Computed values

With mBEEF, we obtain for Ga3Al2P3Sb2 (Imm2) (-1% biaxial strain in the (001) plane) a theoretical direct gap Eg,dir of 0.807 eV. Calculations on YSH (P-6m2) (+1.6% (11-20) biaxial strain) with HSE06 yield a theoretical direct gap Eg,dir of 3.016 eV. With DD-r²SCANH+SOC, we obtain for Cs2SnBrI3 (Immm) a theoretical direct gap Eg,dir of 1.519 eV. With r²SCAN, we obtain for Na2H2SSe (Pm) a theoretical direct gap Eg,dir of 3.542 eV. Experimentally, unstrained PbSe (rocksalt, Fm-3m) has a smallest direct gap of 0.29 eV (300 K, direct). With B3LYP, we obtain for clausthalite (lead selenide) (ε_[111] = -3.6%, uniaxial) a theoretical direct gap Eg,dir of 1.391 eV, a total energy per atom referenced to zero strain of 6.521 meV atom⁻¹ and a uniaxial tensile stress (negative in compression) of -1.739 GPa. When unstrained ScNbO4 (monoclinic wolframite-type, P2/c) is measured, the band gap is 4.8 eV (powder, UV-vis diffuse reflectance). With r²SCAN0, we obtain for scandium niobate (ScNbO4) (I4_1/amd) (at the lattice parameters of ScVO4) a theoretical direct gap Eg,dir of 6.394 eV. When ZrO2 (tetragonal, P42/nmc) is measured, the smallest direct gap is 5.87 eV (film, nanostructure, 5 nm layers in Al2O3 nanolaminate, Al2O3 absorption subtracted, optical transmission and reflection). With DD-r²SCANH, we obtain for t-zirconia (under biaxial strain of +2% in the (100) plane, other dimensions fixed) a theoretical direct gap Eg,dir of 6.217 eV. With LDA, we obtain for KLiMgSe2 (I-4m2) a theoretical direct gap Eg,dir of 2.426 eV. With evGW0@PBEsol, we obtain for BaSnBiTaO6 (Cm) a theoretical direct gap Eg,dir of 3.848 eV. With HSEsol, we obtain for Ge7Si3 (R3m) a theoretical direct gap Eg,dir of 1.269 eV and a direction-averaged hole mass mh (harmonic mean) of 0.140 m_e. With ωB97X, we obtain for tin sesquioxide (Sn2O3) (R-3) (-1.2% (0001) biaxial strain) a theoretical direct gap Eg,dir of 7.827 eV. With HSE06, we obtain for Cu3VSe3Te (R3m) a theoretical direct gap Eg,dir of 1.851 eV. Calculations on ScLuO3 (P-6m2) with HSE06 yield a theoretical direct gap Eg,dir of 3.643 eV. With HSE06, we obtain for KAgMgSeS (P-1) a theoretical direct gap Eg,dir of 2.982 eV. Calculations on NaLiMgS2 (P3m1) with TASK yield a theoretical direct gap Eg,dir of 5.370 eV. Calculations on CdHg2Zn3Te6 (P3m1) with vdW-DF-cx yield a theoretical direct gap Eg,dir of 0.167 eV.